Calculated properties

Measurements on ZnTe (P63mc) find a band gap of 2.3 eV (nanostructure, micro-photoluminescence of single nanowires at room temperature). Within DSH, a Ge atom occupying a Zn lattice site (Ge(Zn)) in hexagonal ZnTe in No. 186 (1 in 18) is found to have a theoretical widest band gap in the vicinity of the Fermi level of 1.814 eV and a theoretical HOMO-LUMO energy gap ΔE_HL of 1.814 eV.
Within DD-RSH-CAM, Pb substituting for Na in Na2MgH4Se2O10 in P-1 (1 in 4) is found to have a theoretical widest band gap in the vicinity of the Fermi level of 5.270 eV, a theoretical HOMO-LUMO energy gap ΔE_HL of 5.270 eV, a net spin magnetization integrated over the cell of 1 μB and a largest single-site spin moment (m_max) of 0.544 μB.